Simulation summary

When ordered InAs$_{0.5}$Sb$_{0.5}$ (No. 115) is calculated with DFT-LDA, the elastic stiffness coefficient c$_{44}$ is 31.96 GPa, the ν (Hill average) is 0.296, the empirically estimated Vickers hardness is 3.713 GPa, the polycrystalline longitudinal sound velocity is 3.834 km/s, the transverse sound velocity v$_t$ of the polycrystalline aggregate is 2.063 km/s and the Debye temperature Θ$_D$ from the average sound velocity is 219.1 K.
We ran MACE-MPA-0 (machine-learned potential) on ordered Ag$_3$OCl$_{0.5}$I$_{0.5}$ (No. 123) and found that its elastic stiffness coefficient c$_{44}$ is 7.63 GPa.
We ran DFT-LDA on 1T-ZrSe$_2$ and found that its elastic stiffness coefficient c$_{44}$ is 14.22 GPa and its ν (Hill average) is 0.220.
When TaV$_4$N$_5$ (No. 187) is calculated with PET-OMat-S (machine-learned potential), the elastic stiffness coefficient c$_{44}$ is 208.0 GPa.
Measurements on As (R-3m) find a Debye temperature of 282 K (compiled low-temperature limit). We ran GGA-PBE on simple cubic As and found that its elastic stiffness coefficient c$_{44}$ is 24.17 GPa, its ν (Hill average) is 0.290, its polycrystalline longitudinal sound velocity is 4.654 km/s, its transverse sound velocity v$_t$ of the polycrystalline aggregate is 2.531 km/s and its Debye temperature Θ$_D$ from the average sound velocity is 307.9 K.
We ran PET-OMat-S (machine-learned potential) on BiCo$_6$InN$_2$ (No. 123) and found that its elastic stiffness coefficient c$_{44}$ is 59.78 GPa.
When Ga$_6$AlP$_3$As$_4$ (No. 160) is calculated with GFN1-xTB (tight binding), the elastic stiffness coefficient c$_{44}$ is 29.67 GPa.
When ordered W$_{0.5}$Mo$_{0.5}$O$_3$ (No. 191) is calculated with PET-OMAD-S (machine-learned potential), the elastic stiffness coefficient c$_{44}$ is 54.75 GPa, the ν (Hill average) is 0.242, the polycrystalline longitudinal sound velocity is 7.751 km/s, the transverse sound velocity v$_t$ of the polycrystalline aggregate is 4.522 km/s and the Debye temperature Θ$_D$ from the average sound velocity is 605.6 K.